{"compound": "Mg2ScZn6", "space_group": "P6/mmm", "system": "on the lattice of Mg2TiZn6", "method": "GGA-PBEsol", "density of electronic states g(E) within roughly 0.2 eV on either side of the Fermi level [states/eV per atom]": 0.454}
{"compound": "Au1 V4", "space_group": "I4/m", "method": "optB86b-vdW", "density of electronic states g(E) within roughly 0.2 eV on either side of the Fermi level [states/eV per atom]": 1.131}
{"compound": "RuPt", "space_group": "P4/nmm", "method": "DFT-LDA", "density of electronic states g(E) within roughly 0.2 eV on either side of the Fermi level [states/eV per atom]": 0.828, "average vF [10⁵ m/s]": 5.518}
{"compound": "Au8 Cr1 Zr1", "space_group": "P4/m", "method": "r2SCAN+rVV10", "density of electronic states g(E) within roughly 0.2 eV on either side of the Fermi level [states/eV per atom]": 0.373, "highest spin magnetic moment among all atomic sites [Bohr magnetons]": 3.823}
{"compound": "BaN2", "space_group": "C2/c", "method": "HSEsol", "density of electronic states g(E) within roughly 0.2 eV on either side of the Fermi level [states/eV per atom]": 0.390}
{"compound": "Au2 Ga2 Sr1 Y1", "space_group": "P-3m1", "method": "HSE", "density of electronic states g(E) within roughly 0.2 eV on either side of the Fermi level [states/eV per atom]": 0.424}
{"compound": "Al1 V3", "space_group": "P4/mmm", "method": "GGA-PBEsol", "density of electronic states g(E) within roughly 0.2 eV on either side of the Fermi level [states/eV per atom]": 0.731, "average vF [10⁵ m/s]": 2.890, "Drude ħω_p (rms average over x, y and z) [eV]": 3.794, "in-plane Drude plasma frequency [eV]": 4.215, "intraband plasma energy for polarisation parallel to the c axis [eV]": 2.765, "direction-averaged ρλ [10⁻¹⁶ Ω m²]": 11.69}
{"compound": "Ag1 Ba1 Ga3", "space_group": "I4mm", "method": "HSE", "density of electronic states g(E) within roughly 0.2 eV on either side of the Fermi level [states/eV per atom]": 0.354}
{"compound": "Au1 Lu3 Ni2", "space_group": "P4/mmm", "method": "HSE", "density of electronic states g(E) within roughly 0.2 eV on either side of the Fermi level [states/eV per atom]": 0.479, "VRH shear modulus G [GPa]": 40.92, "Young's modulus E in the Hill approximation [GPa]": 107.5, "elastic modulus C11 [GPa]": 146.9, "elastic modulus C12 [GPa]": 68.85, "elastic modulus C13 [GPa]": 66.48}
{"compound": "Ge1 Ti1", "space_group": "P-6m2", "method": "HSE", "density of electronic states g(E) within roughly 0.2 eV on either side of the Fermi level [states/eV per atom]": 0.427, "spin polarization near the Fermi level [%]": 41.77, "highest spin magnetic moment among all atomic sites [Bohr magnetons]": 1.147}
{"compound": "ZrIr2In", "space_group": "Fm-3m", "method": "DFT-LDA", "density of electronic states g(E) within roughly 0.2 eV on either side of the Fermi level [states/eV per atom]": 0.963, "average vF [10⁵ m/s]": 3.052}
{"compound": "C49 ZrSi2", "system": "at 12 GPa", "method": "GGA-PBEsol", "density of electronic states g(E) within roughly 0.2 eV on either side of the Fermi level [states/eV per atom]": 0.189}
{"compound": "Rh1 Ti2", "space_group": "I4/mmm", "method": "rev-vdW-DF2", "density of electronic states g(E) within roughly 0.2 eV on either side of the Fermi level [states/eV per atom]": 0.474, "average vF [10⁵ m/s]": 4.119}
{"compound": "RuO2", "space_group": "P42/mnm", "method": "r²SCAN", "density of electronic states g(E) within roughly 0.2 eV on either side of the Fermi level [states/eV per atom]": 0.499, "Drude ħω_p (rms average over x, y and z) [eV]": 3.433, "in-plane Drude plasma frequency [eV]": 3.478, "intraband plasma energy for polarisation parallel to the c axis [eV]": 3.341, "direction-averaged ρλ [10⁻¹⁶ Ω m²]": 14.05, "ρ0λ within the basal plane [10⁻¹⁶ Ω m²]": 13.74, "measured": "plasma energy 5.22 eV (Drude term of Drude-Lorentz fit, bulk), plasma energy 3.16 eV (in the basal plane, reflectivity)"}
{"compound": "Ca1 La1", "space_group": "R-3m", "method": "GGA-PBEsol", "density of electronic states g(E) within roughly 0.2 eV on either side of the Fermi level [states/eV per atom]": 1.737, "average vF [10⁵ m/s]": 2.666, "Drude ħω_p (rms average over x, y and z) [eV]": 3.657, "in-plane Drude plasma frequency [eV]": 3.813, "intraband plasma energy for polarisation parallel to the c axis [eV]": 3.322, "direction-averaged ρλ [10⁻¹⁶ Ω m²]": 12.12}
{"compound": "TiV2N", "space_group": "P4/nmm", "method": "GGA-PBEsol", "density of electronic states g(E) within roughly 0.2 eV on either side of the Fermi level [states/eV per atom]": 0.761, "VRH shear modulus G [GPa]": 88.05, "Young's modulus E in the Hill approximation [GPa]": 234.2, "elastic modulus C11 [GPa]": 365.4, "elastic modulus C12 [GPa]": 178.8, "elastic modulus C13 [GPa]": 148.8}
{"compound": "Zr2SSeTe2", "space_group": "P3m1", "system": "-1% biaxial strain in the (0001) plane", "method": "r2SCAN+rVV10", "density of electronic states g(E) within roughly 0.2 eV on either side of the Fermi level [states/eV per atom]": 0.157, "strain energy per atom [meV per atom]": 1.978, "mean biaxial stress (tension positive) [GPa]": -1.126}
{"compound": "Ca1 Lu1 Mg1 O6 W1", "space_group": "Cm", "method": "MS-B86bl", "remark": "doubtful: the cell isn't fully relaxed", "density of electronic states g(E) within roughly 0.2 eV on either side of the Fermi level [states/eV per atom]": 0.522}
{"compound": "As1 La1 Pt1", "space_group": "I4_1md", "method": "HSE", "density of electronic states g(E) within roughly 0.2 eV on either side of the Fermi level [states/eV per atom]": 0.328}
{"compound": "Ir1 Nb1", "space_group": "P2/m", "method": "LDA (VWN)", "density of electronic states g(E) within roughly 0.2 eV on either side of the Fermi level [states/eV per atom]": 0.991}
{"compound": "ordered PdIn0.5Ga0.5", "space_group": "Fm-3m", "system": "on the lattice of Pd2InAl", "method": "rev-vdW-DF2", "density of electronic states g(E) within roughly 0.2 eV on either side of the Fermi level [states/eV per atom]": 0.352, "average vF [10⁵ m/s]": 8.914}
{"compound": "Ni1 P1 Pd1", "space_group": "P-62m", "system": "on the lattice of PdNiAs", "method": "r²SCAN", "density of electronic states g(E) within roughly 0.2 eV on either side of the Fermi level [states/eV per atom]": 0.654}
{"compound": "Al1 Mn1 Ni1 Ti1", "space_group": "F-43m", "method": "DFT-LDA", "density of electronic states g(E) within roughly 0.2 eV on either side of the Fermi level [states/eV per atom]": 0.457, "average vF [10⁵ m/s]": 1.642}
{"compound": "Sc1 Y1 Zn2", "space_group": "Fm-3m", "method": "DFT-LDA", "density of electronic states g(E) within roughly 0.2 eV on either side of the Fermi level [states/eV per atom]": 1.094, "average vF [10⁵ m/s]": 2.657}